DFT results

RbKCaSnO4 (P2/m, No. 10), biaxial ε∥ = -3%, (001) plane; r2SCAN meta-GGA; volume: 14.7 Å³/atom
Mg3Hf3Ir3InGa2 (Imm2, No. 44); PET-OMAD-S (machine-learned potential); volume: 16.6 Å³/atom
RuRh2In2Ga (I4/mmm); GGA-PBEsol; volume: 15.3 Å³/atom
In2Al3As3P2 (R3m, No. 160), biaxial ε∥ = +1%, (0001) plane; SevenNet-l3i5 (machine-learned potential); volume: 25.1 Å³/atom
In2Al4P3As3 (P3m1, No. 156), biaxial ε∥ = -2%, (0001) plane; r2SCAN meta-GGA; volume: 22.7 Å³/atom
Li2CdSiSe4 (I-42m, No. 121); GGA-PBEsol; volume: 23.4 Å³/atom
Ir2Ni (P-3m1, No. 164); HISS; volume: 13.4 Å³/atom
BaLu2Ag3 (P4/mmm); HSE06 hybrid DFT; volume: 26.0 Å³/atom
BaAu2O4 (I4_1/a, No. 88), uniaxially strained by +1.2% along [001]; GGA-PBEsol; volume: 15.1 Å³/atom [expt.: unstrained BaAu2O4 (I41/a): volume 15.14 Å³/atom (diffraction)]
RbNa2H3 (Immm), +1.5% uniaxial strain along [001]; GGA-PBEsol; volume: 18.1 Å³/atom
Nb3WCN2 (Imm2, No. 44); r²SCAN+SOC; volume: 11.8 Å³/atom
fluorite-type CoSi2 (Fm-3m), +1% biaxial strain in the (001) plane; DFT-LDA; volume: 12.4 Å³/atom [expt.: unstrained CoSi2 (Fm-3m): volume 12.87 Å³/atom (diffraction)]
Sc2In2GaN5 (R-3m); MACE-MPA-0 (machine-learned potential); volume: 11.7 Å³/atom
Cd3Ge3S2Se2Te2 (Cm); SG4; volume: 22.4 Å³/atom
Ca2SiTe4 (I-42m, No. 121); AM05; volume: 38.2 Å³/atom
BaZnTe2O7 (Ama2), at 5 GPa; HSE06 hybrid DFT; volume: 13.5 Å³/atom [expt.: BaZnTe2O7 (Ama2) at ambient pressure: volume 14.12 Å³/atom (296 K, diffraction)]